DFT results

| compound | space group | system | theory | remark | result | expt. |
|---|---|---|---|---|---|---|
| V4Pd4AgAu3 | C2 | +1% biaxial strain in the (001) plane, other dimensions held | r2SCAN | doubtful | strain energy per atom 2.910 meV/atom; average in-plane stress (tensile positive) 2.875 GPa | - |
| HfNbS4 | P2/m | - | HSE06+D3(BJ) | - | D(E) averaged from about 0.2 eV below to about 0.2 eV above EF 0.319 states/eV per atom | - |
| CrPt3 | I4/mmm | spins up-down-up-down | PBEsol | - | calculated electronic band gap 0.00 eV | - |
| trigonal RbNiO6I | P312 | at p = 4.5 GPa | PBEsol | - | volume 14.2 A^3/atom | - |
| cubic Cr2CoGe | F-43m | - | TASK | - | D(E) averaged from about 0.2 eV below to about 0.2 eV above EF 0.556 states/eV per atom; mean Fermi velocity ⟨vF⟩ 1.783 10⁵ m/s; DOS spin polarization near EF 97.06 %; largest single-site spin moment (m_max) 3.429 μ_B | - |
| trigonal Ag2CdSTe | P3m1 | - | r2SCAN | - | volume 24.7 A^3/atom | - |
| Cu2SiSe4 | I-42m | +0.8% biaxial strain in the (110) plane | HSE06 | - | D(E) averaged from about 0.2 eV below to about 0.2 eV above EF 0.631 states/eV per atom | - |
| rhombohedral Al7As3Sb4 | R3 | - | r2SCAN | - | E_f -0.40 eV atom⁻¹ | - |
| tetragonal Fr2CuCl5 | P4/mmm | - | PBEsol | doubtful: the k-mesh, or the interpolation on it, may be too coarse | largest single-site spin moment (m_max) 0.287 μ_B | - |
| rhombohedral Pt3Zn4 | R-3m | - | WC | - | D(E) averaged from about 0.2 eV below to about 0.2 eV above EF 0.362 states/eV per atom | - |
| Ge2Bi2S5 | - | freestanding sheet | r2SCAN | doubtful | hole effective mass mh* harmonically averaged over directions 2.993 m_0 | - |
| cubic SiO2 (silicon dioxide) | Ia-3d | (111) biaxial strain, ε = -1.5% | BKS (force field) | - | volume 17.4 A^3/atom | unstrained SiO2 (P3221): volume 12.58 Å³/atom (298 K, diffraction) |
| rhombohedral PtAl | R-3m | lattice parameters set to PtCu values | r2SCAN | - | elastic modulus C13 167.7 GPa; elastic modulus C33 404.9 GPa; elastic modulus C44 69.49 GPa; Poisson's ratio (Hill) 0.338; isotropic aggregate VP 5.545 km/s; polycrystalline transverse sound velocity 2.743 km/s | - |
| Sc4TiSe3 | Cmmm | - | LDA | not the ground state | D(E) averaged from about 0.2 eV below to about 0.2 eV above EF 0.825 states/eV per atom; DOS spin polarization near EF 6.78 %; largest single-site spin moment (m_max) 1.968 μ_B | - |
| hexagonal UFe3B2 | P6/mmm | (0001) biaxial strain, ε = +3% | rSCAN | - | D(E) averaged from about 0.2 eV below to about 0.2 eV above EF 0.606 states/eV per atom; strain energy per atom 31.68 meV/atom; average in-plane stress (tensile positive) 15.34 GPa | - |
| monoclinic TaTiW4 | C2/m | - | r2SCAN | - | shortest Ti–neighbor distance in the first coordination shell 2.790 Å; first-shell Ti bond distance (max.) 2.796 Å | - |
| monoclinic MoReS2Te2 | Cm | shear strain of +2.4% between the [001] and [010] directions | r2SCAN+D3(BJ) | - | D(E) averaged from about 0.4 eV below to about 0.4 eV above EF 0.235 states/eV per atom; strain energy per atom 2.523 meV/atom; stress in shear 1.562 GPa | - |
| monoclinic C4O2Se4 | P21/c | - | BEEF-vdW | - | volume 22.6 A^3/atom | - |
| KHgN3O6 | R3 | - | vdW-DF-cx | - | G_VRH 10.52 GPa; Young's modulus E in the Hill approximation 28.33 GPa; elastic modulus C11 47.01 GPa; elastic modulus C12 25.21 GPa; elastic modulus C13 24.77 GPa | - |
| chalcopyrite-type ZGP | - | - | PET-OMAD-S (machine-learned potential) | - | volume 19.7 A^3/atom | volume 20.05 Å³/atom (diffraction) |
| monoclinic Y3ScGeBiTe2 | Pm | - | r2SCAN+SOC | - | volume 28.1 A^3/atom | - |
| monoclinic Co5Cu | P2/m | - | PBEsol | - | shortest Co–neighbor distance in the first coordination shell 2.410 Å; first-shell Co bond distance (max.) 2.496 Å | - |
| triclinic C14H4Br6N4 | P-1 | - | r2SCAN+D3(BJ)-ATM+SOC | doubtful | hole effective mass mh* harmonically averaged over directions 2.250 m_0 | - |
| tetragonal SiH8 | I-4m2 | at p = 0.5 GPa | PET-OMAD-S+D3(BJ) (machine-learned potential) | - | lowest optical-branch frequency at the BZ center (negative for an imaginary mode) -64.79 cm⁻¹ | - |
| trigonal Ru5NiCu4 | P3m1 | - | PBEsol | - | volume 12.5 A^3/atom | - |
| orthorhombic Co2PtSiGe | Amm2 | at p = 6 GPa | PBEsol | - | net magnetization 0.00 μB/atom | - |
| orthorhombic MnPdPtNi | Pmmm | lattice parameters set to MnCoPtNi values | vdW-DF2 | - | D(E) averaged from about 0.2 eV below to about 0.2 eV above EF 0.924 states/eV per atom; DOS spin polarization near EF 14.54 %; largest single-site spin moment (m_max) 3.231 μ_B | - |
| orthorhombic ZrNiGe | Pnma | +2% [010] uniaxial strain, lateral dimensions fixed | PBEsol | - | D(E) averaged from about 0.4 eV below to about 0.4 eV above EF 0.520 states/eV per atom; strain energy per atom 4.746 meV/atom; σ (uniaxial, tension positive) 4.948 GPa | - |
| cubic ZrRu2Sn | Fm-3m | - | PBEsol | - | D(E) averaged from about 0.2 eV below to about 0.2 eV above EF 0.114 states/eV per atom | - |
| tetragonal Ta2In | I4/mmm | - | PET-OMat-S (machine-learned potential) | - | G_VRH 70.78 GPa; Young's modulus E in the Hill approximation 182.8 GPa; elastic modulus C11 217.7 GPa; elastic modulus C12 162.4 GPa; elastic modulus C13 95.22 GPa; elastic modulus C33 192.7 GPa | - |
| monoclinic C6H6BrN | P21/m | at p = 1.5 GPa | RS-DDH | - | calculated electronic band gap 5.92 eV | - |
| cubic Sr2UNiO6 | Fm-3m | - | PBEsol | - | bulk elastic modulus 138 GPa | - |